{"compound": "ordered Si0.5Ge0.5", "space_group": "P3m1", "system": "+2% isotropic strain within the (10-10) plane", "method": "rVV10", "remark": "doubtful: the gap is so narrow that the bands may be inverted", "mh* (harmonic average over directions) [m0]": 0.045}
{"compound": "simple cubic Sb", "method": "LDA+SOC", "mean Fermi speed [10⁵ m/s]": 15.47}
{"compound": "alpha-ZrNCl", "space_group": "Pmmn", "method": "PBE+D3(BJ)", "remark": "doubtful", "me* [m0]": 0.51}
{"compound": "HfTi2Ni2Si3", "space_group": "Pm", "system": "+1% isotropic strain within the (001) plane", "method": "PBEsol", "atomic volume [Å3/atom]": 14.2}
{"compound": "ordered ZnSe0.5Te0.5", "space_group": "P-4m2", "system": "+2% [110] uniaxial strain, lateral dimensions fixed", "method": "Stillinger-Weber (force field)", "lowest ω_opt(Γ) (< 0 if imaginary) [cm⁻¹]": 107.2}
{"compound": "GdOBr", "space_group": "P4/nmm", "method": "TPSS", "maximum local spin moment [μ_B]": 6.696}
{"compound": "As", "space_group": "Pm-3m", "method": "r2SCAN+D4", "remark": "doubtful", "mean Fermi speed [10⁵ m/s]": 16.56}
{"compound": "ordered Zr0.5Ti0.5O2", "space_group": "Cm", "system": "uniaxially strained by -1.6% along [010]", "method": "PBEsol", "computed lowest direct band-gap energy E_dir [eV]": 3.276, "measured": "unstrained Zr0.5Ti0.5O2 (alloy, Pbcn): band gap 3.65 eV (diffuse reflectance at room temperature)"}
{"compound": "NaNO3", "space_group": "R3m", "method": "revTPSS", "remark": "doubtful: it includes the strain energy of another functional's geometry", "E_f [eV per atom]": -0.84, "measured": "NaNO3 (R-3c): formation enthalpy -467.85 kJ/mol, or -0.96979 eV/atom (298 K)"}
{"compound": "ordered W0.5Mo0.5O3", "space_group": "Pmm2", "method": "PBEsol", "computed bandgap [eV]": 0.16}
{"compound": "TaSi4C5", "space_group": "Imm2", "method": "PBEsol", "DOS near EF (about ±0.2 eV) [states/eV per atom]": 0.190}
{"compound": "alpha-Ti", "system": "-1% isotropic strain within the (0001) plane", "method": "GFN1-xTB (tight binding)", "remark": "without LO-TO splitting", "ω_max(Γ) [cm⁻¹]": 303}